First-principles data

KRbSnTe4Zn (No. 23) by DFT (r2SCAN) => formation energy -0.78 eV/atom
W4Si3Ge5 (Imm2), at 15 GPa by DFT-PBEsol => density of states within about 0.4 eV of the Fermi level 0.188 states/eV per atom
Mo2Ru3Ir2Rh (Amm2) by HSE03+SOC => density of states within about 0.2 eV of the Fermi level 0.365 states/eV per atom
Al6CoIr2Ti3 (No. 65) by DFT-PBEsol (remark: doubtful: it relaxed to a cell whose proportions differ from the given one's by over 8%) => bulk modulus 155 GPa
TaVMn2 (Cmmm) by DFT (r2SCAN) => density of states within about 0.4 eV of the Fermi level 0.337 states/eV per atom, highest zone-centre vibration of the computed cell 350.8 cm⁻¹
NaLi5Br2I4 (Cmmm) by evGW0@PBEsol => theoretical band gap 5.96 eV
Rb2SCl6 (Fm-3m) by PET-MAD-S 1.6 (machine-learned potential) => bulk modulus 15 GPa
AlN6Sc2Y3 (No. 65) by DFT-PBEsol (remark: without LO-TO splitting) => highest zone-center phonon 586 cm-1
LaTaO4 (Cmc21), -2.4% biaxial strain in the (010) plane by hybrid DFT (HSE06) => theoretical band gap 5.11 eV
AlB3N3P (No. 160) by MS-PBEl => volume 8.6 Å³/atom
hcp Hf (P63/mmc), +0.5% biaxial strain in the (10-10) plane by PET-MAD-S 1.6 (machine-learned potential) => volume 22.7 Å³/atom [measured: unstrained Hf (P63/mmc): volume 22.38 Å³/atom (diffraction)]
Ag3InSr2 (No. 8), in the Ba2Ag3In lattice by hybrid DFT (HSE06) => theoretical band gap 0.00 eV
MgS3Sn (No. 62) by DFT-PBEsol => formation energy -0.72 eV/atom
Co3Ni2Pt3 (No. 69) by DFT-PBEsol => formation energy -0.05 eV/atom
cubic nitrogen dioxide by PET-OMat-S+D3(BJ) (machine-learned potential) => volume 13.9 Å³/atom [measured: volume 12.94 Å³/atom (100 K, diffraction)]
CaPt2Y (No. 123) by PET-OMat-S (machine-learned potential) => lowest optical phonon at the zone centre (negative if imaginary) 67.57 cm⁻¹